Simulation summary

Q: What does DFT-r2SCAN give for ScNiB₄ in Cmmm, orthorhombic?
A: The volume is 9 Å³/atom.
Experiment gives ScNiB4 (Pbam) a volume of 8.84 Å³/atom (diffraction).

Q: What does DFT-r2SCAN give for NaTaNi₂Sb₂ in I4̄2d, tetragonal?
A: The volume is 18 Å³/atom.

Task: estimate the DFT-HSE06 result for Pb2BeF6 in P-3m1.
Answer: volume 12 Å³/atom

Q: What does DFT-PBE give for Yb₂GaTaO₆ in P2₁/c, monoclinic?
A: The volume is 12 Å³/atom.

Task: estimate the DFT-r2SCAN result for SrRh₆Sb₄ in P6̄m2, hexagonal.
Answer: volume 18 Å³/atom

Q: What does r²SCAN+rVV10 give for LiBeP in P4/nmm, tetragonal?
A: The volume is 13 Å³/atom.
Experimentally, it has a volume of 13.15 Å³/atom (diffraction).

Q: What does r²SCAN+rVV10 give for iron(III) chloride in Cm, monoclinic?
A: The volume is 23 Å³/atom.
Experiment gives FeCl3 (R-3) a volume of 23.12 Å³/atom (diffraction).

Q: What does DFT-PBE give for PtSnSe in Pmn2₁, orthorhombic?
A: The volume is 22 Å³/atom.